First-principles data

crystal; symmetry; system; functional; remark; result; lab value
Rb4ScCr2F12; I41md, No. 109; -; HSE; -; volume per atom 16 Å^3/atom; -
CoCr4O10; P42/mnm, No. 136; -; r²SCAN+U; -; volume per atom 9 Å^3/atom; -
fluorite NpO2; -; -; r²SCAN; -; bulk modulus B_0 212 GPa; bulk modulus 200 GPa (fluorite, high-pressure X-ray diffraction)
MnF4; Pmmn, No. 59; -; r²SCAN+U; -; volume per atom 12 Å^3/atom; -
CrTcF8; C2/c; -; r²SCAN; -; "ρ 3.98 g cm⁻³; decomposition energy (negative if stable) 96 meV atom⁻¹; cohesive energy E_c 4.17 eV atom⁻¹"; -
RbAu3S2; P-3m1, No. 164; -; r²SCAN+rVV10; -; "ρ 7.76 g cm⁻³; decomposition energy (negative if stable) -2 meV atom⁻¹; cohesive energy E_c 3.54 eV atom⁻¹"; -
CoNi; P63/mmc, No. 194; -; GGA-PBE; -; volume per atom 11 Å^3/atom; -
ReOCl2; Immm, No. 71; -; r²SCAN+rVV10; -; ΔH_f -1.1 eV atom⁻¹; -
Th4Si3Cl2; P-3m1, No. 164; -; r²SCAN+rVV10; -; magnetic moment 0.0 μB/atom; -
LuOsB4; Cmmm, No. 65; nonmagnetic calculation; r²SCAN; -; ΔH_f -0.6 eV atom⁻¹; -
CsK2FeF6; F-43m, No. 216; -; r²SCAN+U; the magnetic order is undecided; magnetic moment 0.5 μB/atom; -
C2NCl3; R3m; -; r²SCAN+D4; -; ΔH_f 0.1 eV atom⁻¹; -